orthorhombic Cs₂AgF₄ (#64) by GGA-PBE -> net magnetic moment μ 0.14 Bohr magnetons per atom [measured: saturation moment per atom = 0.1286 μB (saturation magnetization)]
rhombohedral cobalt titanate (CoTiO₃) (#148) by GGA-PBEsol (remark: in its own antiferromagnetic order) -> net magnetic moment μ 0.00 Bohr magnetons per atom
AlB2-type uranium diboride by HSE06+D3 (remark: in its own antiferromagnetic order) -> net magnetic moment μ 0.00 Bohr magnetons per atom
cubic HoRh (#221) by AM05 (remark: 4f moments left out) -> net magnetic moment μ 0.00 Bohr magnetons per atom
rhombohedral manganese phosphorus triselenide (MnPSe₃) (#148) by r2SCAN+rVV10 (remark: in its own antiferromagnetic order) -> net magnetic moment μ 0.00 Bohr magnetons per atom
full-Heusler Ru₂VSi by optB86b-vdW (remark: in its own antiferromagnetic order) -> net magnetic moment μ 0.00 Bohr magnetons per atom
hexagonal Zr₅Ge₃ (#193) by vdW-DF3-opt2 -> net magnetic moment μ 0.00 Bohr magnetons per atom
V₂CAs MAX phase by r2SCAN+D3 -> net magnetic moment μ 0.00 Bohr magnetons per atom
hcp dysprosium (#194) by vdW-DF-cx (remark: 4f moments left out) -> net magnetic moment μ 0.00 Bohr magnetons per atom [measured: saturation moment per atom = 10.33 μB]
CrF2 (P21/c) by DFT-LDA (remark: in its own antiferromagnetic order) -> net magnetic moment μ 0.00 Bohr magnetons per atom
trigonal Co₄Nb₂O₉ (#165) by HSE (remark: in its own antiferromagnetic order) -> net magnetic moment μ 0.00 Bohr magnetons per atom
pseudo-hollandite TlCr₅Se₈ by GGA-PBE (remark: in its own antiferromagnetic order) -> net magnetic moment μ 0.00 Bohr magnetons per atom